DFT results

## RhCu (space group P-6m2)
PBE results
formation energy: 0.09 eV/atom

## cubic SrSi2 (space group P4132)
PBE results
formation energy: -0.37 eV/atom
experimental value: SrSi2 (I41/amd): formation enthalpy -120.9 kJ/mol (298 K, Knudsen effusion mass spectrometry and weight loss)

## orthorhombic RuSe2 (space group Pnnm)
PBEsol results
formation energy: -0.46 eV/atom
experimental value: RuSe2 (Pa-3): formation enthalpy -38.6 kcal/mol, or -0.558 eV/atom (298 K)

## perovskite KBiO3
PBE results
formation energy: -1.08 eV/atom

## trigonal NbSnS2Se2 (space group P3m1)
r2SCAN results
remark: doubtful: it includes the strain energy of another functional's geometry
formation energy: -0.56 eV/atom

## Ga2Al4NP5 (space group P3m1)
PBE results
remark: doubtful: it includes the strain energy of another functional's geometry
formation energy: -0.47 eV/atom

## rhombohedral ReSSe (space group R3m)
r2SCAN+rVV10 results
remark: doubtful: it includes the strain energy of another functional's geometry
formation energy: -0.24 eV/atom

## orthorhombic PbGeSi4 (space group Imm2)
PBEsol results
formation energy: 0.22 eV/atom

## monoclinic Ag3V2SbO6 (space group C2/m)
PBE+U results
formation energy: -1.51 eV/atom

## trigonal NbPtSSe3 (space group P3m1)
PBEsol+D3(BJ)-ATM results
formation energy: -0.64 eV/atom

## trigonal InGaAl2N4 (space group P3m1)
r2SCAN+rVV10 results
remark: doubtful: it includes the strain energy of another functional's geometry
formation energy: -1.01 eV/atom

## rhombohedral ordered Sc0.875In0.125N (space group R-3m)
revPBE results
remark: doubtful: it includes the strain energy of another functional's geometry
formation energy: -1.70 eV/atom

## VGeSi (space group I4mm)
vdW-DF-cx results
remark: doubtful: it includes the strain energy of another functional's geometry
formation energy: -0.27 eV/atom

## cubic NaCu2 (space group Fd-3m)
MACE-MPA-0 (machine-learned potential) results
formation energy: 0.10 eV/atom

## tetragonal ZrHfCN (space group P4/mmm)
revPBE results
remark: doubtful: it includes the strain energy of another functional's geometry
formation energy: -1.32 eV/atom

## rhombohedral B6N5P (space group R3)
PBEsol results
formation energy: -0.87 eV/atom

## MnNiF4 (space group P-4m2)
PBE+U results
formation energy: -2.29 eV/atom

## tetragonal CaSrNb2O6 (space group P4/mmm)
LDA results
remark: doubtful: it includes the strain energy of another functional's geometry
formation energy: -3.20 eV/atom

## monoclinic Ru2Rh (space group C2/c)
LDA results
formation energy: 0.00 eV/atom

## CuSnO2 (space group Pm)
rev-vdW-DF2 results
formation energy: -0.93 eV/atom

## rock-salt LuS (space group Fm-3m)
PBE+D3 results
formation energy: -2.02 eV/atom
experimental value: formation enthalpy -416.6 kJ/mol (powder, 298 K, Knudsen effusion mass spectrometry with Gibbs-Duhem integration)

## hexagonal YNi4B (space group P6/mmm)
PET-OMat-S (machine-learned potential) results
formation energy: -0.48 eV/atom

## tetragonal ordered AuAl1.25Ga0.75 (space group P-42m), P-42m ordered phase, 58% dissimilar pairs
MACE-MPA-0 (machine-learned potential) results
formation energy: -0.35 eV/atom

## TiZrC2 (space group P4/mmm)
r2SCAN results
formation energy: -0.95 eV/atom